At the MS1 level, HfTaNb in P3m1 shows a N(E) within ~0.4 eV of EF of 1.240 states/eV per atom.
At the r²SCAN+SOC level, Y3ScGe8 in C222 shows a calculated energy gap of 0.00 eV.
At the HSEsol level, a gold-for-zinc substitution (Au_Zn) in TiZnIn2 in P4/mmm (1 out of 8) shows a N(E) within ~0.4 eV of EF of 0.270 states/eV per atom.
At the DFT (r2SCAN) level, the (1 1 0) FrRbMnF6 surface in F-43m (film 6.3 angstroms in thickness) shows a surface energy σ of 0.14 J m-2.
At the DFT (PBEsol) level, the (1 0 0) Ba2CdAsBi surface in Cmc2_1 (film 4.7 angstroms in thickness) shows an EA of 1.84 eV.
According to hybrid DFT (HSE06), the (110) surface of Au8Ga2Sb in C2/m (3.7 Å film) has a N(E) within ~0.2 eV of EF of 0.206 states/eV per atom.
According to HISS, stannite-type Cu2ZnSnSe4 has a calculated HOMO-LUMO gap of 1.020 eV.
At the DFT (r2SCAN) level, a sulfur-for-antimony substitution (S_Sb) in Sr2Ti2Sb2OF2 in I4/mmm (1 out of 8) shows a N(E) within ~0.4 eV of EF of 0.324 states/eV per atom.
According to DFT (PBEsol), AgBi2S3F in P2_1/m has a K0 of 52 GPa.
According to HISS, Ba2HfSe4 in I4/mmm has an effective mass of electrons of 0.25 m_0.
According to WC, the (0 0 1) GaO surface in P4_12_12 (film 6.7 angstroms in thickness) (remark: doubtful: it includes the strain energy of another functional's geometry) has a surface energy σ of 1.47 J m-2.
At the vdW-DF-C09 level, a neutral gallium vacancy (V_Ga) (site 5 of 8) in ordered GaTe0.25Se0.375S0.375 in P1 (32-atom cell, chemical potentials of the pure elements) (remark: doubtful: it includes the strain energy of another functional's geometry) shows a formation energy of 2.15 eV.
According to DFT-LDA, SrAg3Ga9 in P-1 has a N(E) within ~0.4 eV of EF of 0.344 states/eV per atom.
According to DFT (r2SCAN), Al3Ga2N3As2 in C2 has a formation energy of -0.70 eV per atom.
According to rev-vdW-DF2, beta-InSe (remark: doubtful: the gap is so narrow that the bands may be inverted) has an effective mass of electrons of 0.05 m_0. In the lab, InSe (phase not stated) shows an electron mass of 0.143 m_e.
According to DFT (PBEsol), the (11-20) Li3SmBi2 surface in P-3m1 (film 7.0 angstroms in thickness) has a surface energy σ of 0.74 J m-2.
According to DFT (PBEsol), a lithium-for-zinc substitution (Li_Zn) in B2 YZn (1 out of 16) has a substitution energy of 0.74 eV.
According to DFT (PBEsol), a neutral titanium-on-gold antisite (Ti_Au) in Ti3Ru2Au in P4/mmm (24-atom cell, chemical potentials of the pure elements) has a formation energy of 0.45 eV.
At the HSE06+D3(BJ) level, a hafnium-for-tin substitution (Hf_Sn) (site 2 of 2) in SnS2 in R-3m (1 out of 12) (remark: doubtful: it includes the strain energy of another functional's geometry) shows a substitution energy of -3.20 eV.
According to DFT (r2SCAN), K5H4F in Immm has a volume per atom of 21.6 Å^3/atom.
At the r²SCAN+D3(BJ) level, Ge substituting for V (5-fold site) in LiV3O8 in P21/m (1 in 12) shows a M_tot per cell of 1 μ_B and a maximum local spin moment of 0.791 μ_B.
According to hybrid DFT (HSE06), IrIn3 in Cmcm has a calculated energy gap of 0.00 eV. Experiment gives IrIn3 (P42/mnm) a band gap of 0 eV (metallic, no gap).
According to r²SCAN+D3(BJ), ordered P2Se2.75S0.25 in P1 has a volume per atom of 24.9 Å^3/atom.
According to DFT (PBEsol), MnCoPdAu6 in Cm has a formation energy of 0.03 eV per atom.